When Ba1 Cu2 Mg1 (R-3m) is calculated with r²SCAN, the atomic volume is 24.8 A^3/atom.

We ran MACE-MPA-0 (machine-learned potential) on Ga4 La9 (I4/m) and found that its atomic volume is 30.2 A^3/atom.

When L12 NbCo3 (Pm-3m) is calculated with HSE06, the atomic volume is 11.5 A^3/atom.

When Mo1 O6 Ta1 V1 (P-421m) is calculated with r²SCAN, the atomic volume is 10.8 A^3/atom.

We ran r²SCAN on Cs4IrSO3 (Cm) and found that its atomic volume is 29.0 A^3/atom.

When Bi5 S3 Sb1 Te6 (Cm) is calculated with r2SCAN+D3(BJ), the atomic volume is 32.0 A^3/atom.

We ran r²SCAN on Co1 Ge1 Mo1 (Pnma) and found that its atomic volume is 13.2 A^3/atom.

When Ga2 La1 Ni2 Sc1 (P-3m1) is calculated with PBEsol, the atomic volume is 17.8 A^3/atom.

We ran PET-OMat-S (machine-learned potential) on Eu1 Si2 Zn2 (Fmmm) and found that its atomic volume is 18.6 A^3/atom.

When Ba1 Ca3 Sb4 Sn2 (C2) is calculated with PET-MAD-S 1.6 (machine-learned potential), the atomic volume is 31.3 A^3/atom.

When Ti2 V2 W3 (R-3m) is calculated with r²SCAN, the atomic volume is 15.2 A^3/atom.

When Bi1 In1 S3 (Cm) is calculated with rVV10, the atomic volume is 24.9 A^3/atom.

We ran r²SCAN on Ca2 O3 Pd1 (Immm) and found that its atomic volume is 13.2 A^3/atom.

We ran r²SCAN on Ba1 Ge1 Ni1 (Cmce) and found that its atomic volume is 25.2 A^3/atom. In the lab, Ba1 Ge1 Ni1 (Pnma) shows a volume of 25.03 Å³/atom (293 K, diffraction).

We ran r²SCAN on Ag3Al2GaS6 (P31m) and found that its atomic volume is 18.5 A^3/atom.

We ran rVV10 on S10 Ti2 Zr3 (C2/m) and found that its atomic volume is 21.8 A^3/atom.